Computed values

With DFT-HSE06, we obtain for a CaGeO$_{3}$ perovskite(100) slab (Pnma) (2 O termination above Ca, from the bulk band edges) a VBM depth below vacuum of 7.96 eV.
Calculations on an isolated Se solute atom in tetragonal Si$_{2}$W with DFT-r2SCAN (remark: it replaces Si) yield an enthalpy of solution at saturation of 3.15 eV and a relaxation volume ΔV$_{rel}$ of 4.7 Å³ per solute atom.
With DFT-HSE06, we obtain for the Te$_{\mathrm{Bi}}$ defect in BBi$_{3}$O$_{9}$Te (P6$_{3}$) a transition level (+/3-) above E$_{v}$ of 2.84 eV and a transition level (+/3-) below E$_{c}$ of 1.19 eV.
With DFT-HSE06, we obtain for the (311) surface of DyPtSb (F-43m) (ending in half a plane of Dy over Sb, from the bulk band edges) (remark: 4f levels left out) a conduction band minimum below the vacuum level of 2.40 eV.
With DFT-HSE06, we obtain for the (20-1) surface of CuMg2O3 (C2/m) (ending in O over Mg, from the bulk band edges) a VBM depth below vacuum of 5.36 eV.
Calculations on Zr on Si's site next to interstitial Cu in alpha-quartz SiO2 (P3221) with DFT-HSE06 (remark: the host may rearrange around Zr_Si–Cu_i(-1); the host may rearrange around Cu_i(-1)) yield a pair binding energy (energy released on pairing) for n-type limit, E$_{F}$ = E$_{c}$ of 0.67 eV.
Calculations on the (01-11) surface of Ba3Y2WO9 (P-3m1) (ending in O over Ba, from the bulk band edges) with DFT-r2SCAN yield a VBM depth below vacuum of 4.35 eV.
With r2SCAN with HSE06 band edges, we obtain for the Ba$_{\mathrm{K}}$ defect in H$_{6}$HfK$_{2}$ (P-62m) (remark: further charges may be stable) a no. of unpaired electrons for defect charge +1 of 0.00 and a no. of unpaired electrons for defect charge 0 of 1.
With DFT-r2SCAN, we obtain for a Cu$_{3}$Ni(012) slab (Pmmm) (Cu3Ni termination above Cu3Ni) a Δz of surface Cu (positive away from the slab center) of -0.01 Å and a Δz of surface Ni (positive away from the slab center) of -0.06 Å.
With r2SCAN+rVV10 with HSE06 band edges, we obtain for the I$_{\mathrm{Te}}$ defect in BaTe$_{2}$ (I4/mcm) a ZPL energy for hole capture by the -1 charge state of 0.57 eV, a structural relaxation energy after a defect of charge -1 captures a hole of 0.42 eV, an average phonon energy ⟨ħω⟩ for hole trapping at a defect of charge -1 of 11 meV, a lower limit on the Huang–Rhys factor for hole capture by a center of charge -1 of 38.4 and a crossing-point barrier for nonradiative multiphonon hole capture by the center in charge state -1 of 0.01 eV.
With DFT-r2SCAN, we obtain for the (100) surface of Zr4CoP (P4/mcc) (ending in half a plane of P over Zr) a Δz of surface P (positive away from the slab center) of -0.31 Å.
With r2SCAN with HSE06 band edges, we obtain for the P$_{\mathrm{Si}}$ defect in Ag$_{2}$BeS$_{4}$Si (I-4) (remark: further charges may be stable) a ZPL energy for hole capture by the -1 charge state of 2.09 eV, a structural relaxation energy after a defect of charge -1 captures a hole of 0.66 eV, an average phonon energy ⟨ħω⟩ for hole trapping at a defect of charge -1 of 34 meV, a crossing-point barrier for nonradiative multiphonon hole capture by the center in charge state -1 of 0.77 eV, a PL peak position for radiative hole capture by the -1 charge state of 1.43 eV and an emission linewidth at 300 K for hole capture by the -1 charge state of 0.46 eV.
Calculations on As$_{\mathrm{Ge}}$–Ga$_{\mathrm{Ge}}$ in rutile GeO$_{2}$ (P4$_{2}$/mnm) with PBE0 yield a pair binding energy (energy released on pairing) for (As$_{\mathrm{Ge}}$-Ga$_{\mathrm{Ge}}$)$^{0}$ formed from As$_{\mathrm{Ge}}^{+}$ + Ga$_{\mathrm{Ge}}^{-}$ of 0.48 eV.
With DFT-r2SCAN, we obtain for an Ag$_{2}$Sr$_{5}$Zn(101) slab (I4/mcm) (a half-occupied layer of Sr termination above Sr and Ag) a work function Φ of 2.52 eV.
Calculations on O$_{2}$SeYb$_{2}$ (P-3m1) with DFT-r2SCAN yield a cell volume per atom of 16.6 Å³/atom. Experiment gives it a volume of 16.41 Å³/atom (diffraction).
Calculations on the In$_{\mathrm{Cu}}$ defect in Cu$_{2}$In$_{2}$STe$_{3}$ (C2) with r2SCAN+rVV10 with HSE06 band edges (remark: further charges may be stable) yield a transition level (2+/0) above E$_{v}$ of 0.81 eV and a transition level (2+/0) below E$_{c}$ of 0.18 eV.
Calculations on an AlNi$_{2}$V(100) slab (Fm-3m) (VAl termination above 2 Ni) with DFT-r2SCAN yield a work function Φ of 4.28 eV.
Calculations on Ta$_{\mathrm{Hf}}$–H$_{\mathrm{i}}$ in o-HfO$_{2}$ (Pca2$_{1}$) with DFT-r2SCAN (remark: some electrons of Ta_Hf–H_i(-5) may be the host's own) yield a transition level (3-/5-) above E$_{v}$ of 4.76 eV.
Calculations on a disordered solid solution of Cu$_{0.733}$Pd$_{0.267}$RhO$_{2}$ (R-3m) with DFT-r2SCAN yield an average magnitude of the local Pd spin moment (atomic spheres) of 0.10 μ_B.
Calculations on an AgAl$_{3}$As$_{2}$Te$_{2}$(001) slab (P-4m2) (a half-occupied layer of Ag termination above Te, from the bulk band edges) with DFT-HSE06 yield a VBM depth below vacuum of 4.68 eV.
Calculations on celestine (SrSO4) (Pnma) with DFT-r2SCAN yield an E$_{hull}$ of 0.0 meV/atom, a cohesive energy per atom of 5.11 eV per atom and a crystallographic density D$_{x}$ of 3.96 g/cc. In the lab, it shows a density of 4 g/cm³ (celestite, specific gravity).
With r2SCAN with HSE06 band edges, we obtain for the C$_{\mathrm{O}}$ defect in GeLi$_{4}$O$_{4}$ (Cmcm) (8g position, fractional coordinates 0.2, 0.54, 0.25, growth environment where the defect forms most readily) (remark: further charges may be stable) a defect formation energy ΔH$_{D}$,q (q = +2, E$_{F}$ = E$_{V}$) of -0.38 eV, a defect formation energy ΔH$_{D}$,q (q = +1, E$_{F}$ = E$_{V}$) of 2.09 eV, a defect formation energy ΔH$_{D}$,q (q = 0, E$_{F}$ = E$_{V}$) of 4.51 eV and a defect formation energy ΔH$_{D}$,q (q = -1, E$_{F}$ = E$_{V}$) of 8.66 eV.
Calculations on a HgMg$_{3}$S$_{4}$(010) slab (Pmn2$_{1}$) (MgHgS$_{2}$ termination above Mg$_{2}$S$_{2}$, from the bulk band edges) with DFT-HSE06 yield a VBM depth below vacuum of 7.09 eV.
Calculations on the Va$_{\mathrm{S}}$ defect in FNdS (P4/nmm) with r2SCAN with HSE06 band edges (remark: further charges may be stable) yield a no. of unpaired electrons for defect charge +2 of 0.00 and a no. of unpaired electrons for defect charge +1 of 1.